Calculations on hexagonal lithium iodate [#173] with MACE-MPA-0 (machine-learned potential) yield a cell volume per atom of 13.9 A^3/atom. In the lab, it shows a volume of 13.44 Å³/atom (diffraction).
With vdW-DF3-opt1, we obtain for orthorhombic CaVCrB$_{6}$ [#44] a density of states within about 0.2 eV of the Fermi energy of 0.389 states/eV per atom.
With WC, we obtain for hexagonal Ti$_{3}$GeN$_{2}$ [#194] (remark: doubtful: it includes the strain energy of another functional's geometry) an E$_{f}$ of -1.68 eV per atom.
With DFT-PBEsol, we obtain for PdSiP2 [Ima2] (on the lattice of NiSiP2) a density of states within about 0.4 eV of the Fermi energy of 0.313 states/eV per atom.
With MACE-MPA-0 (machine-learned potential), we obtain for triclinic Ca$_{4}$TiN$_{4}$ [#2] (under uniaxial strain of -3% in the [001] direction) a cell volume per atom of 15.8 A^3/atom. Experiment gives unstrained Ca4TiN4 (P-1) a volume of 15.77 Å³/atom (diffraction).
With DFT-r2SCAN, we obtain for SrMgO4 [C2] (+0.5% biaxial strain in the (100) plane) a harmonic average of the effective mass of holes over crystal directions of 1.820 m0, an optical transition energy (median) of 10.12 eV, an energy difference ΔE with respect to the unstrained lattice of 0.240 meV per atom and an average of the two in-plane principal stresses (tension taken as positive) of 0.975 GPa.
Calculations on tetragonal carbon dioxide [#136] (under 4 GPa pressure) with rVV10 yield a calculated bandgap energy of 6.39 eV.
Calculations on tetragonal Mn$_{2}$PtPdNi$_{2}$ [#123] with DFT-HSE06 yield a net spin moment of 1.81 μB/atom.